* rosiaite-type SrSb2O6, -1.5% biaxial strain in the (0001) plane: PBE lowest zone-center optical phonon frequency (negative if imaginary) 119.3 cm^-1, average ε_∞ 3.404
* NaLaTiO4 (space group I4mm): SevenNet-l3i5 (machine-learned potential) lowest zone-center optical phonon frequency (negative if imaginary) 62.56 cm^-1
* half-Heusler NbCoSb (space group #216), +2.4% biaxial strain in the (001) plane, other dimensions held: PET-OMAD-S (machine-learned potential) lowest zone-center optical phonon frequency (negative if imaginary) 164.4 cm^-1
* CdZnSeTe (space group Pmm2), -1.6% biaxial strain in the (100) plane: BLYP+D3 lowest zone-center optical phonon frequency (negative if imaginary) 31.08 cm^-1
* 2H-WSe2 (space group P63/mmc), +3% biaxial strain in the (0001) plane, other dimensions held: PET-MAD-S 1.6+D3(BJ) (machine-learned potential) lowest zone-center optical phonon frequency (negative if imaginary) 12.55 cm^-1
* ordered In0.5Ga1.5NAs (space group #6): SevenNet-l3i5 (machine-learned potential) lowest zone-center optical phonon frequency (negative if imaginary) 59.54 cm^-1
* ZnSnO2 (space group P4mm): rev-vdW-DF2 lowest zone-center optical phonon frequency (negative if imaginary) 145.8 cm^-1
* Ga2PAs (space group P-4m2), on the lattice of In2PAs: PET-OMAD-S (machine-learned potential) lowest zone-center optical phonon frequency (negative if imaginary) 92.07 cm^-1
* Br1 Cd2 Sb1 (space group #166): PBE lowest zone-center optical phonon frequency (negative if imaginary) 25.73 cm^-1
* Al2 Ba1 Te4 (space group #97): revPBE lowest zone-center optical phonon frequency (negative if imaginary) 28.96 cm^-1
* Ag2 Cd1 In1 (space group #25): SevenNet-l3i5 (machine-learned potential) lowest zone-center optical phonon frequency (negative if imaginary) 48.39 cm^-1
* KTaO3 (space group Pm-3m), -2.4% biaxial strain in the (001) plane: PBEsol lowest zone-center optical phonon frequency (negative if imaginary) -143.9 cm^-1, average ε_∞ 5.458, polarization-averaged long-wavelength refractive index 2.336, optical birefringence (extraordinary minus ordinary) 0.019 [experiment: unstrained KTaO3 (Pm-3m): electronic permittivity = 4.3 (single crystal, infrared reflectivity); unstrained KTaO3 (cubic perovskite, Pm-3m): refractive index = 2.24 (single crystal, paraelectric phase)]
* Hf1 Se4 Sn1, two-dimensional crystal: r²SCAN lowest zone-center optical phonon frequency (negative if imaginary) 36.38 cm^-1
* ordered Zr0.5Hf0.5O2 (space group #115), +3.6% uniaxial strain along [110]: PBE (remark: doubtful) lowest zone-center optical phonon frequency (negative if imaginary) -56.65 cm^-1
* alpha-Ti (space group #194), +5.4% shear strain between [0001] and [1-100]: MEAM (force field) lowest zone-center optical phonon frequency (negative if imaginary) 167.0 cm^-1
* C1 N1 Zr2 (space group #123), +2.25% uniaxial strain along [100]: r²SCAN lowest zone-center optical phonon frequency (negative if imaginary) 207.8 cm^-1
* Mo3 Ta1 W3 (space group #8): SevenNet-0 (machine-learned potential) lowest zone-center optical phonon frequency (negative if imaginary) 55.55 cm^-1
* Ga2 Li1 Pd1 (space group #225), at 10 GPa: PET-OMat-S (machine-learned potential) lowest zone-center optical phonon frequency (negative if imaginary) 173.0 cm^-1
* half-Heusler YPdBi (space group #216): PBEsol lowest zone-center optical phonon frequency (negative if imaginary) 131.4 cm^-1
* ordered Mg1.5Zn1.5As2 (space group #111): PET-OMat-S (machine-learned potential) lowest zone-center optical phonon frequency (negative if imaginary) -64.41 cm^-1
* Mo1 Ta2 Zn1 (space group #225): LDA lowest zone-center optical phonon frequency (negative if imaginary) 118.6 cm^-1
* ordered Ta0.25Nb0.75P (space group #25): PBE lowest zone-center optical phonon frequency (negative if imaginary) 84.71 cm^-1
* Al1 Ga1 In1 Sb3 (space group #156): PBE lowest zone-center optical phonon frequency (negative if imaginary) 35.39 cm^-1
* Y2ScAlO6 (space group P-6m2), +0.5% biaxial strain in the (0001) plane: r²SCAN lowest zone-center optical phonon frequency (negative if imaginary) 105.7 cm^-1
* ZrS (space group P63/mmc): MACE-MPA-0 (machine-learned potential) lowest zone-center optical phonon frequency (negative if imaginary) 150.3 cm^-1
* ordered Ga0.5Al0.5P (space group #160), on the lattice of GaAlAs2: PET-MAD-S 1.6 (machine-learned potential) lowest zone-center optical phonon frequency (negative if imaginary) 101.9 cm^-1
* Mg2ZrTiO6 (space group Fm-3m): PBEsol lowest zone-center optical phonon frequency (negative if imaginary) -307.6 cm^-1, optical birefringence (extraordinary minus ordinary) 0.000
* ordered Sn0.2Si0.3Ge0.5 (space group #8): PET-OMAD-S (machine-learned potential) lowest zone-center optical phonon frequency (negative if imaginary) 44.41 cm^-1
* ordered In0.5Ga0.5P (space group #115), on the lattice of InGaAs2: PBE+D3(BJ) lowest zone-center optical phonon frequency (negative if imaginary) 82.84 cm^-1
* Al3 As2 Sb1 (space group #156), -1.5% biaxial strain in the (0001) plane: PBE lowest zone-center optical phonon frequency (negative if imaginary) 52.32 cm^-1
* brucite-type H2NiO2, -0.75% biaxial strain in the (0001) plane: rev-vdW-DF2 lowest zone-center optical phonon frequency (negative if imaginary) 316.8 cm^-1
* Al3 Au3 Ni2 (space group #99): MACE-MPA-0 (machine-learned potential) lowest zone-center optical phonon frequency (negative if imaginary) 49.68 cm^-1